First-principles data

formula & space group & functional & result & experimental value \\
\hline
monoclinic Ag$_{4}$SiS$_{4}$ & C2 & DFT-r2SCAN & refractive indices for light polarised (at θ = 75° from z and φ = 0° from x) 2.514; refractive indices for light polarised (at θ = 15° from z and φ = 180° from x) 2.778; refractive indices for light polarised (along b) 2.833 & - \\
orthorhombic ordered InAs$_{0.25}$P$_{0.75}$ & Amm2 & r²SCAN and r²SCAN+rVV10 & refractive indices for light polarised (along a) 3.206; refractive indices for light polarised (along b) 3.202; refractive indices for light polarised (along c) 3.199 & - \\
Ag2SiSe3 & Cmc21 & DFT-r2SCAN & refractive indices for light polarised (along a) 2.683; refractive indices for light polarised (along b) 2.733; refractive indices for light polarised (along c) 2.851 & - \\
Ba4SbPO & I4mm & r²SCAN and r²SCAN+rVV10 & refractive indices for light polarised (across c) 2.766; refractive indices for light polarised (along c) 2.716 & - \\
Hg2TeO3 & Pma2 & DFT-r2SCAN & refractive indices for light polarised (along a) 2.234; refractive indices for light polarised (along b) 2.226; refractive indices for light polarised (along c) 2.237 & - \\
monoclinic C$_{6}$H$_{15}$NO$_{8}$ & P2$_{1}$ & DFT-r2SCAN & refractive indices for light polarised (along a) 1.500; refractive indices for light polarised (at θ = 1° from z and φ = 180° from x) 1.566; refractive indices for light polarised (along b) 1.581 & - \\
defect chalcopyrite CdGa2S4 & I-4 & DFT-r2SCAN & refractive indices for light polarised (across c) 2.317; refractive indices for light polarised (along c) 2.312 & refractive index 2.3 (in the basal plane), refractive index 2.3 (single crystal, at 500 nm, in the basal plane) \\
lutetium metaphosphate & Cc & DFT-r2SCAN & refractive indices for light polarised (at θ = 16° from z and φ = 0° from x) 1.563; refractive indices for light polarised (along b) 1.570; refractive indices for light polarised (at θ = 74° from z and φ = 180° from x) 1.585 & - \\
trigonal TaGa$_{3}$Sr$_{3}$Si$_{2}$O$_{14}$ & P321 & DFT-r2SCAN & refractive indices for light polarised (across c) 1.776; refractive indices for light polarised (along c) 1.835 & - \\
CaZrGe2O7 & C2 & DFT-r2SCAN & refractive indices for light polarised (at θ = 28° from z and φ = 180° from x) 1.833; refractive indices for light polarised (along b) 1.849; refractive indices for light polarised (at θ = 62° from z and φ = 0° from x) 1.866 & - \\
YNbRh2Sb2 & Pmn21 & DFT-r2SCAN & refractive indices for light polarised (along a) 4.089; refractive indices for light polarised (along b) 4.073; refractive indices for light polarised (along c) 4.109 & - \\
rhombohedral ordered ZnSe$_{0.25}$S$_{0.75}$ & R3m & DFT-r2SCAN & refractive indices for light polarised (across c) 2.383; refractive indices for light polarised (along c) 2.378 & - \\
orthorhombic ZnBaGeSe$_{4}$ & Ama2 & r²SCAN and r²SCAN+rVV10 & refractive indices for light polarised (along a) 2.289; refractive indices for light polarised (along b) 2.291; refractive indices for light polarised (along c) 2.545 & - \\
tetragonal TiGaSbO$_{6}$ & P4$_{2}$nm & DFT-r2SCAN & refractive indices for light polarised (across c) 2.167; refractive indices for light polarised (along c) 2.315 & - \\
orthorhombic AlIn$_{2}$N$_{3}$ & Cmc2$_{1}$ & DFT-r2SCAN & refractive indices for light polarised (along a) 2.459; refractive indices for light polarised (along b) 2.462; refractive indices for light polarised (along c) 2.480 & - \\
chalcopyrite SnMgP$_{2}$ & - & DFT-r2SCAN & refractive indices for light polarised (across c) 2.826; refractive indices for light polarised (along c) 2.917 & - \\
monoclinic Ca$_{4}$HoO$_{10}$B$_{3}$ & Cm & DFT-r2SCAN & refractive indices for light polarised (at θ = 27° from z and φ = 180° from x) 1.716; refractive indices for light polarised (along b) 1.747; refractive indices for light polarised (at θ = 63° from z and φ = 0° from x) 1.754 & - \\
monoclinic GeSiON$_{2}$ & P2$_{1}$ & DFT-r2SCAN & refractive indices for light polarised (at θ = 57° from z and φ = 180° from x) 1.806; refractive indices for light polarised (at θ = 33° from z and φ = 0° from x) 1.878; refractive indices for light polarised (along b) 1.913 & - \\
orthorhombic VCu$_{2}$RbS$_{4}$ & Ama2 & DFT-r2SCAN & refractive indices for light polarised (along a) 2.276; refractive indices for light polarised (along b) 2.176; refractive indices for light polarised (along c) 2.509 & - \\
monoclinic W$_{3}$Ca$_{2}$O$_{8}$ & Cm & r²SCAN and r²SCAN+U & refractive indices for light polarised (at θ = 73° from z and φ = 0° from x) 1.953; refractive indices for light polarised (at θ = 17° from z and φ = 180° from x) 2.522; refractive indices for light polarised (along b) 2.634 & - \\
triclinic BaBS$_{3}$ & P1 & r²SCAN and r²SCAN+rVV10 & refractive indices for light polarised (at θ = 76° from z and φ = 20° from x) 1.915; refractive indices for light polarised (at θ = 23° from z and φ = −105° from x) 2.124; refractive indices for light polarised (at θ = 72° from z and φ = 114° from x) 2.264 & - \\
orthorhombic ordered Mg$_{0.5}$Zn$_{0.5}$F$_{2}$ & Pnc2 & DFT-r2SCAN & refractive indices for light polarised (along a) 1.484; refractive indices for light polarised (along b) 1.473; refractive indices for light polarised (along c) 1.482 & Mg0.5Zn0.5F2 (phase not stated): refractive index 1.4 (single crystal, at 589 nm, in the basal plane), refractive index 1.41 (single crystal, at 589 nm, along c) \\
Ba2Ag2TeSeF2 & P4mm & DFT-r2SCAN & refractive indices for light polarised (across c) 2.411; refractive indices for light polarised (along c) 2.120 & - \\
tetragonal Y$_{4}$Na$_{5}$Si$_{4}$O$_{16}$F & I$\bar{4}$ & DFT-r2SCAN & refractive indices for light polarised (across c) 1.715; refractive indices for light polarised (along c) 1.729 & - \\
KPrSiS4 & P21 & DFT-r2SCAN & refractive indices for light polarised (at θ = 3° from z and φ = 0° from x) 1.943; refractive indices for light polarised (along b) 2.147; refractive indices for light polarised (at θ = 87° from z and φ = 180° from x) 2.199 & - \\
ferroelectric RbH2PO4 & Fdd2 & DFT-r2SCAN & refractive indices for light polarised (along a) 1.498; refractive indices for light polarised (along b) 1.511; refractive indices for light polarised (along c) 1.478 & RbH2PO4 (I-42d): refractive index 1.51 (single crystal, at 532 nm, in the basal plane, 293 K), refractive index 1.5106 (at 300 nm, along c) \\
monoclinic ordered CdSiAs$_{0.5}$P$_{1.5}$ & C2 & DFT-r2SCAN & refractive indices for light polarised (at θ = 72° from z and φ = 0° from x) 3.135; refractive indices for light polarised (along b) 3.175; refractive indices for light polarised (at θ = 18° from z and φ = 180° from x) 3.183 & - \\
tetragonal ZrAg$_{2}$CaF$_{8}$ & I$\bar{4}$ & DFT-r2SCAN & refractive indices for light polarised (across c) 1.637; refractive indices for light polarised (along c) 1.614 & - \\
Ti3Sn2O10 & Cmm2 & DFT-r2SCAN & refractive indices for light polarised (along a) 2.352; refractive indices for light polarised (along b) 2.278; refractive indices for light polarised (along c) 2.465 & - \\
ZnBeTe2 & Pmc21 & r²SCAN and r²SCAN+rVV10 & refractive indices for light polarised (along a) 2.676; refractive indices for light polarised (along b) 2.697; refractive indices for light polarised (along c) 2.723 & - \\
chalcopyrite AlCuTe$_{2}$ & - & DFT-r2SCAN & refractive indices for light polarised (across c) 2.937; refractive indices for light polarised (along c) 2.924 & refractive index 3.3 (chalcopyrite) \\
tetragonal Dy$_{4}$Na$_{5}$Si$_{4}$O$_{16}$F & I$\bar{4}$ & DFT-r2SCAN & refractive indices for light polarised (across c) 1.718; refractive indices for light polarised (along c) 1.732 & - \\